First-principles data

KSbSe2 (P-1)
functional: r2SCAN, corrected for spin-orbit coupling
E_form: -0.8 eV atom⁻¹

beta-CdTeO3 (Pnma)
functional: r2SCAN+rVV10
E_form: -1.3 eV atom⁻¹
measured: CdTeO3 (amorphous): formation enthalpy -618 kJ/mol

Ba2SmInTe5 (Cmc2_1)
functional: MS2
E_form: -1.4 eV atom⁻¹

pyrite FeS2 (Pa-3)
functional: HSE06+D3
E_form: -0.6 eV atom⁻¹
measured: formation enthalpy -178.2 kJ/mol, or -0.6156 eV/atom (pyrite, 298 K)

α-MgH2 (P42/mnm)
functional: RPBE
E_form: -0.1 eV atom⁻¹
measured: formation enthalpy -75.3 kJ/mol (rutile)

cubic CsSnCl3
functional: r2SCANh
E_form: -1.6 eV atom⁻¹

CaZn2 (Imma)
functional: AM05
E_form: -0.3 eV atom⁻¹
measured: formation enthalpy -22.5 kcal/mol, or -0.325 eV/atom (298 K)

1T-TiTe2 (P-3m1)
functional: BLYP
remark: it relaxed far from the starting structure
E_form: -0.7 eV atom⁻¹
measured: formation enthalpy -50.9 kcal/mol

A15 Zr3Au
functional: HSE06+D3
E_form: -0.4 eV atom⁻¹

chalcopyrite ZnGeAs2 (I-42d)
functional: SCAN
E_form: -0.2 eV atom⁻¹
measured: formation enthalpy -73.2 kJ/mol

Na6Si3OS8 (P2_1/c)
functional: rev-vdW-DF2
E_form: -1.2 eV atom⁻¹

AlBr3 (P2_1/c)
functional: BLYP
remark: it relaxed far from the starting structure
E_form: -1.3 eV atom⁻¹
measured: formation enthalpy -123.4 kcal/mol, or -1.338 eV/atom (298 K)

1T-HfTe2 (P-3m1)
functional: revTPSS
E_form: -0.9 eV atom⁻¹

IrS2 (Pnma)
functional: r2SCAN+D4
E_form: -0.5 eV atom⁻¹
measured: formation enthalpy -144.8 kJ/mol (298 K)

Li2In2GeS6 (Cc)
functional: rev-vdW-DF2
E_form: -0.8 eV atom⁻¹

B20 CoSi (P213)
functional: revPBE+D3
E_form: -0.8 eV atom⁻¹
measured: formation enthalpy -0.52 eV/atom (298 K)

LaNi (Cmcm)
functional: vdW-DF-cx
E_form: -0.3 eV atom⁻¹
measured: formation enthalpy -49.6 kJ/mol, or -0.257 eV/atom (298 K, high temperature calorimetry)

FeSi-type OsSi (P2_13)
functional: RPBE
E_form: -0.3 eV atom⁻¹
measured: formation enthalpy -65.2 kJ/mol (298 K)

K3Cu3Th2S7 (Cmcm)
functional: vdW-DF2
E_form: -1.5 eV atom⁻¹

PdTe2 (P-3m1)
functional: vdW-DF3-opt2
E_form: -0.3 eV atom⁻¹
measured: formation enthalpy -75.75 kJ/mol (298.15 K, solution calorimetry)

pyrochlore-type La2Zr2O7
functional: HSE06+D3
E_form: -3.7 eV atom⁻¹
measured: formation enthalpy -3.865 eV/atom (powder, 298 K, high-temperature oxide melt drop solution calorimetry)

CsPbI2Br (Pnma)
functional: r2SCAN, corrected for spin-orbit coupling
E_form: -1.2 eV atom⁻¹

AuSe (C2/m)
functional: AM05
E_form: -0.1 eV atom⁻¹
measured: formation enthalpy -7.9 kJ/mol, or -0.0409 eV/atom (monoclinic, 298 K)

Ag2VI3O11 (Pbca)
functional: DFT-r2SCAN
E_form: -0.7 eV atom⁻¹